Formula & Space group & Case & Functional & Remark & Result & experimental value \\
\hline
Ca2As2O7 & P-1 & - & MACE-MPA-0 (machine-learned potential) & - & formation energy -2.23 eV per atom & - \\
orthorhombic Lu₂InSi₂ & Immm & fixed Lu₂AlSi₂ cell & r2SCAN+SOC & - & calculated band gap 0.00 eV & - \\
cubic perovskite barium tin oxide & - & P = 2 GPa & PET-OMAD-S (machine-learned potential) & - & volume 13.9 Å³ per atom & BaSnO3 (Pm-3m) at ambient pressure: volume = 13.87 Å³/atom (diffraction) \\
Y2PdMn3Al4 & P-4m2 & - & PBEsol & - & elastic constant C13 78.10 GPa; elastic constant C33 127.9 GPa; elastic constant C44 47.46 GPa; largest spin moment on one atom 3.131 μB; Poisson's ratio (Hill average) 0.338; longitudinal speed of sound in a polycrystal 4.931 km/s & - \\
melilite-type Sr₂MnGe₂OS₆ & - & AFM stacking of FM (100) layers & r2SCAN+rVV10 & - & largest spin moment on one atom 4.306 μB; energy relative to the ferromagnetic start -13.70 meV per Mn atom & - \\
monoclinic tungsten(VI) oxide & P2₁/c & +0.5% biaxial strain parallel to (010) & SevenNet-l3i5 (machine-learned potential) & - & volume 14.5 Å³ per atom & unstrained WO3 (P21/c): volume = 13.24 Å³/atom (diffraction) \\
orthorhombic W₃TiS₆Te₂ & Imm2 & - & HSE06+D3(BJ) & - & density of states within about 0.4 eV of the Fermi level 0.171 states/eV per atom & - \\
monoclinic Ag₃P₁₁ & Cm & P = 3 GPa & r2SCAN & - & volume 19.5 Å³ per atom & Ag3P11 (Cm) at ambient pressure: volume = 20.31 Å³/atom (diffraction) \\
rhombohedral CS₁₄ & R3̄m & -1.5% biaxial strain parallel to (0001) & HSE06+D3 & - & calculated smallest direct gap 3.752 eV; hole mass (harmonic mean over directions) 3.003 m_e; energy relative to the unstrained cell 0.700 meV/atom; mean in-plane stress, positive in tension -0.212 GPa & - \\
tetragonal BeNa₂GeO₄ & I4̄ & - & HSE06 & - & volume 11.2 Å³ per atom & - \\
Tl2YBiS4 & Cmmm & P2/m order with 62% unlike pairs & PET-OMAD-S (machine-learned potential) & - & energy relative to the P2/m order with 46% unlike pairs 256.2 meV/atom & - \\
Ir4HgTl3 & P4/mmm & - & MACE-MPA-0 (machine-learned potential) & - & formation energy 0.60 eV per atom & - \\
CuAgSb2Se4 & Pmn21 & - & PBEsol & - & volume 24.3 Å³ per atom & - \\
tetragonal zirconium dioxide & - & under +1.5% shear between [100] and [001] & DSH & - & calculated smallest direct gap 6.658 eV & ZrO2 (tetragonal, P42/nmc): smallest direct gap = 5.87 eV (film, nanostructure, 5 nm layers in Al2O3 nanolaminate, Al2O3 absorption subtracted, optical transmission and reflection) \\
hexagonal NbSe₂ (niobium diselenide) & P6₃/mmc & ε_[11̄00] = -3%, uniaxial & r2SCAN+D3(BJ) & - & lattice constant c 25.07 Å; density 6.518 g/cm³; mean distance to the nearest neighbour 2.576 Å; shortest distance from Nb to its first shell of neighbours 2.573 Å; longest distance from Nb to its first shell of neighbours 2.597 Å; mean transverse strain 0.694 % & unstrained NbSe2 (4H): density = 6.46 g/cm³; unstrained NbSe2 (4H, P63/mmc): a = 3.44, c = 25.24 Å (phase reported at Nb excess x 0.05-0.17) \\
tetragonal UAu₂Si₂ & P4/nmm & - & HSE06 & not the ground state & magnetic moment 0.50 μB per atom & - \\
tetragonal ZrCd₂ & I4₁/amd & -1.5% biaxial strain parallel to (001) & PET-OMAD-S (machine-learned potential) & - & energy relative to the unstrained cell 3.308 meV/atom; mean in-plane stress, positive in tension -1.822 GPa & - \\
monoclinic HgN₂ & C2/m & - & PBEsol & - & lattice constant a 3.405 Å; lattice constant b 5.774 Å; lattice constant c 7.829 Å; density 4.951 g/cm³; mean distance to the nearest neighbour 1.851 Å; β of the conventional cell 94.88 ° & - \\
cubic NbVBr₆ & Fm3̄m & - & r2SCAN & - & volume 34.7 Å³ per atom & - \\
trigonal Ba₃FeTa₂O₉ & P3̄m1 & +1.5% biaxial strain parallel to (0001) & HSE06 & - & calculated band gap 2.09 eV & - \\
Sc2NiAl3 & R-3m & - & sX-LDA & - & calculated band gap 0.00 eV & - \\
tetragonal Ce₃Ni₂B₂N₃ & I4/mmm & -0.5% biaxial strain parallel to (001) & PET-OMat-S (machine-learned potential) & - & energy relative to the unstrained cell 0.598 meV/atom; mean in-plane stress, positive in tension -1.501 GPa & - \\
rhombohedral Cs₄CdAs₂ & R3̄m & - & LAK & - & hole mass (harmonic mean over directions) 1.374 m_e & - \\
orthorhombic Mg₂Pb₃S₃Se₂ & Imm2 & - & HSE06 & - & volume 24.3 Å³ per atom & - \\
ScInS2 & P63/mmc & +1% biaxial strain in the (10-10) plane & PET-OMAD-S (machine-learned potential) & - & energy relative to the unstrained cell 1.464 meV/atom; mean in-plane stress, positive in tension 1.087 GPa & - \\
triclinic C₁₀H₁₀Cl₂HgN₆O₂ & P1̄ & P = 6 GPa & rVV10 & - & lowest optical phonon at the zone centre (negative if imaginary) 24.41 cm⁻¹ & - \\
cubic ScB₁₂ (scandium dodecaboride) & Fm3̄m & P = 6 GPa & WC & - & volume 7.5 Å³ per atom & ScB12 (Fm-3m) at ambient pressure: volume = 7.80 Å³/atom (diffraction) \\
tetragonal HfTiO₄ (hafnium titanate) & P4/nmm & fixed HfZrO₄ cell & HLE17 & - & electron effective mass 2.10 electron masses & - \\
tetragonal Zr₃Au₂In & P4/mmm & ε_[001] = +1%, uniaxial & r2SCAN-L & - & volume 20.6 Å³ per atom & - \\
tetragonal MnIr₂Al & P4/mmm & - & PBEsol & - & magnetic moment 1.00 μB per atom & - \\
cubic Sr₃CaSe₄ & Pm3̄m & under +2.25% shear between [110] and [001] & r2SCAN & - & energy relative to the unstrained cell 1.115 meV/atom; shear stress 0.540 GPa & - \\
BaAl4O7 & C2/c & - & PBEsol & - & formation energy -3.12 eV per atom & - \\